Computed values

1. CaCu2Sn (R-3m), on the lattice of CaPd2Sn: HSE06 (remark: without LO-TO splitting) maximum zone-center phonon frequency (no LO-TO splitting) 214 cm⁻¹
2. BGa3InP5 (R3m, rhombohedral): GFN1-xTB (tight binding) volume 21.0 Å3/atom
3. AsGa2InP2 (Imm2, orthorhombic): r2SCAN volume 22.7 Å3/atom
4. Br4I2K2LiSc (I4/m, tetragonal), (110) plane strained biaxially by +1.5%, remaining dimensions unchanged: r2SCAN nearest-neighbor distance averaged over all atoms 2.902 Å, shortest Li–neighbor distance in the first coordination shell 2.729 Å, maximum first-shell bond length around lithium 3.095 Å
5. EuIr2Ge2 (I4/mmm): r2SCAN lowest zone-center optical phonon frequency (negative if imaginary) 99.75 cm⁻¹
6. ordered CaS0.25Se0.75 (P4/mmm, tetragonal): r2SCAN C33 121.1 GPa, C44 30.85 GPa, Poisson's ratio ν_H in the Hill approximation 0.217, longitudinal sound velocity v_l (polycrystalline) 5.457 km s⁻¹, v_t (polycrystal) 3.280 km s⁻¹, Debye temperature Θ_D from the average sound velocity 366.9 K
7. Ca4Co (Pm-3m, cubic): LDA mean density of states in a window of roughly ±0.2 eV centred on E_F 0.822 states/eV per atom
8. BiO8SbV2 (P2, monoclinic), +3% equibiaxial strain in (100): r2SCAN calculated smallest valence-to-conduction band gap at the same k-point 2.737 eV
9. BaMn2Sb2 (I4/mmm, tetragonal), +3% axial strain in the [100] direction: vdW-DF-C09 (remark: not the ground state) mean density of states in a window of roughly ±0.2 eV centred on E_F 0.854 states/eV per atom, spin polarisation of the electronic states near the Fermi level -43.98 %, largest local spin magnetic moment μ_spin 3.457 Bohr magnetons [experimental value: BaMn2Sb2 (I4/mmm): ordered moment 3.83 μB (for Mn, at 6 K, by neutron diffraction, on a single crystal)]
10. Mg2GeO4 (Imma), +2% uniaxial strain along [001]: rigid-ion Morse (force field) E_strained − E_unstrained 1.582 meV/atom, uniaxial stress σ (positive in tension) 2.383 GPa
11. TiRh2 (Cmmm), +0.5% biaxial strain in the (001) plane: PET-OMAD-S (machine-learned potential) lowest zone-center optical phonon frequency (negative if imaginary) 107.2 cm⁻¹
12. zinc silicon nitride (ZnSiN2) (R-3m, rhombohedral): PBEsol birefringence Δn (n_e − n_o) 0.160
13. TiNbAl (Imm2): PBEsol electron-phonon resistivity at 300 K 49.9 μΩ-cm
14. FeNbTi (Imma, orthorhombic): HSE06 incompressibility 185 GPa
15. Br2S2Zr (C2/m, monoclinic), +1% equibiaxial strain in (001): HSE06+D3 (remark: without LO-TO splitting) maximum zone-center phonon frequency (no LO-TO splitting) 575 cm⁻¹
16. MgO4S2V2 (C2/m, monoclinic): PBEsol+DMFT largest long-lived d-shell local moment in the paramagnetic state 0.044 Bohr magnetons, largest instantaneous d-shell magnetic moment 1.545 Bohr magnetons